When Na3As-type Na3Sb is calculated with AM05, the calculated minimum direct band gap is 0.41 eV. In experiments on it, the band gap is 1.1 eV (α).
When Nowotny–Juza LiCdP (r²SCAN-relaxed geometry) is calculated with evGW0, the calculated minimum direct band gap is 1.50 eV. Experiment gives LiCdP (F-43m) a band gap of 1.3 eV (half-Heusler).
We ran DFT-LDA on ilmenite NiTiO3 (space group R-3, #148) and found that its calculated minimum direct band gap is 0.84 eV.
When Tl2Hg3Se4 (space group C2/c, #15) (structure relaxed with r2SCAN+rVV10) is calculated with B3LYP (remark: it relaxed far from the starting structure), the calculated minimum direct band gap is 2.22 eV. When Tl2Hg3Se4 (C2/c) is measured, the optical gap is 1.57 eV (at an unstated temperature).
We ran HSE06 hybrid DFT on TlPbI3 (space group Cmcm, #63) (structure relaxed with r2SCAN+rVV10) and found that its calculated minimum direct band gap is 2.79 eV. In the lab, TlPbI3 (Cmcm) shows a band gap of 2.25 eV (single crystal).
When Na2ZnGe2S6 (space group Cc) (on the r2SCAN structure) is calculated with LC-ωPBE, the calculated minimum direct band gap is 8.58 eV. Measurements on Na2ZnGe2S6 (Cc) find a band gap of 3.25 eV.
When scheelite-type PbWO4 (space group I41/a, #88) (r²SCAN-relaxed geometry) is calculated with TASK, the calculated minimum direct band gap is 4.40 eV. In the lab, it shows an optical gap of 4.3 eV (exciton peak from polarized reflectivity).
We ran r2SCANh on Mn2SiO4 olivine and found that its calculated minimum direct band gap is 3.41 eV.
When B2S3-I is calculated with revPBE (remark: it relaxed far from the starting structure), the calculated minimum direct band gap is 2.75 eV.
When chalcopyrite AgAlS2 (space group I-42d, #122) is calculated with PBE0, the calculated minimum direct band gap is 3.85 eV. Experimentally, it has a band gap of 3.13 eV (chalcopyrite).
We ran r2SCANh on KAg11V4O16 (space group Pbca, #61) (r²SCAN-relaxed geometry) and found that its calculated minimum direct band gap is 1.91 eV.
When β-CdTeO3 (space group Pnma, #62) (r²SCAN-relaxed geometry) is calculated with r2SCANh, the calculated minimum direct band gap is 3.85 eV.